B3 N2 P1 in Cm, #8
functional: DFT (PBE)
cell parameter a: 10.47 Å
lattice parameter b: 2.778 Å
unit cell dimension c: 6.694 Å

gallium trihydride in Fd-3m, #227
functional: DFT (PBEsol)
atomic volume: 12 Å³/atom

ordered Ga0.8Al0.2P(11-20) in R3m, #160, thickness t = 7.7 Å
functional: HSE06 hybrid DFT
VBM depth below vacuum: 5.9 eV

Nb1 S3 Se1 W1 in C2/m, #12, 2D sheet, number of layers: 1
functional: rev-vdW-DF2
remark: doubtful
workfunction: 5.8 eV

ordered Sn0.125Si0.375Ge0.5 in P-43m, #215, neutral vacant Sn site (VSn), 32-site supercell, all Δμ = 0 relative to the elemental phases
functional: optB88-vdW
remark: doubtful: it includes the strain energy of another functional's geometry
formation energy E_f: 1.8 eV

ordered Ga0.4Al0.6P0.8As0.2 in Cm, #8, neutral vacant Ga site (VGa) (next to 3 As and 1 P), 30-site supercell, all Δμ = 0 relative to the elemental phases
functional: DFT (PBEsol)
remark: doubtful
formation energy E_f: 3.3 eV

Mg5ZnO6 in C2/m, neutral Mg vacancy (site 3 of 3), 24-atom cell
functional: PBE0
calculated HOMO-LUMO gap: 0.000 eV
total spin moment per cell: 2 μB
largest local spin magnetic moment μ_spin: 0.265 μB

HfZrO4 in Cmmm, Bi substituting for Zr, 1 in 4
functional: DFT (PBEsol)
cell parameter a: 6.879 Å
lattice parameter b: 6.878 Å
unit cell dimension c: 3.255 Å
mean dopant-site bond length (CN = 6): 2.214 Å
lattice volume change on a per-atom basis: 2.409 %

ordered Si0.5Ge0.25Sn0.25 in P3m1, #156
functional: DFT (PBEsol)
remark: doubtful
D(E) averaged from about 0.2 eV below to about 0.2 eV above EF: 0.063 states/eV per atom

C5 N1 Ti6 in C2/m, #12, As replacing C (AsC) (site 1 of 3), 1 out of 15
functional: rev-vdW-DF2
D(E) averaged from about 0.4 eV below to about 0.4 eV above EF: 0.231 states/eV per atom

ordered Mg0.5Cd0.5O(110) in P4/mmm, #123, thickness t = 6.9 Å
functional: HSE06@PBE
E_vac − E_CBM: 3.6 eV

ferroelectric lithium tantalate(11-20) in R3c, #161, thickness t = 5.1 Å
functional: HSE06@PBE
calculated band gap: 5.7 eV
observed: bulk LiTaO3 (R3c): band gap = 4.5 eV (UV absorption edge)